Simulation summary

compound & symmetry & case & theory & remark & result & experiment \\
\hline
AlNbRu6 & P4/mmm & +3.6% biaxial strain in the (001) plane & PET-OMat-S (machine-learned potential) & - & atomic volume 14.7 Å³/atom & - \\
strontium lanthanum gallate (SrLaGaO$_{4}$) & I4mm, no. 107 & -1% biaxial strain in the (100) plane & PET-MAD-S 1.6 (machine-learned potential) & - & atomic volume 13.1 Å³/atom & - \\
Pt2In3Ga & P-4m2 & at 1.5 GPa & revPBE & - & DOS near E$_{F}$ (about ±0.2 eV) 0.415 states/eV per atom & - \\
PdPb$_{2}$ & I4/mcm, no. 140 & at 0.5 GPa & PBEsol & - & unit cell dimension a 6.863 Å; length of lattice vector c 5.805 Å; calculated density 12.65 g/cm^3; mean nearest-neighbour distance 2.936 Å; shortest Pb–neighbor distance in the first coordination shell 2.952 Å; maximum first-shell Pb–neighbour separation r$_{max}$ 3.660 Å & PdPb2 (CuAl2 type, I4/mcm) at ambient pressure: a = 6.849, c = 5.833 Å (X-ray diffraction) \\
GeBiSbTe4 & - & sheet, +2% uniaxial strain in its plane, at right angles to a shortest lattice vector, other dimensions held & PBE & doubtful & ionization energy 5.27 eV & - \\
Nb2CN & P4/nmm & - & r2SCAN & - & atomic volume 11.0 Å³/atom & - \\
LaSc2AlO6 & Pmn21 & - & MACE-MPA-0 (machine-learned potential) & - & atomic volume 12.4 Å³/atom & - \\
KBe2BO3F2 & R32 & -1.6% uniaxial strain along [11-20] & PET-OMat-S (machine-learned potential) & - & atomic volume 12.4 Å³/atom & unstrained KBe2BO3F2 (R32): volume 11.78 Å³/atom (diffraction) \\
LaScAl$_{2}$O$_{6}$ & I$\bar{4}$2m, no. 121 & at 1.5 GPa & MACE-MPA-0 (machine-learned potential) & - & atomic volume 10.4 Å³/atom & - \\
Cs$_{3}$ClBr$_{2}$ & P$\bar{6}$m2, no. 187 & - & LDA & without LO-TO splitting & highest Γ-point phonon frequency 146 cm^-1 & - \\
molybdenum diselenide (MoSe$_{2}$) & - & two-dimensional (2D) nanosheet, on the lattice of MoS2 & PBEsol & - & mean nearest-neighbour distance 2.496 Å; thickness t measured between outermost atomic centres 3.429 Å; mean bond length between the Se site and its 3 nearest neighbours 2.496 Å & - \\
CsAu3O2 & P-3m1 & - & PBEsol & - & atomic volume 25.4 Å³/atom & - \\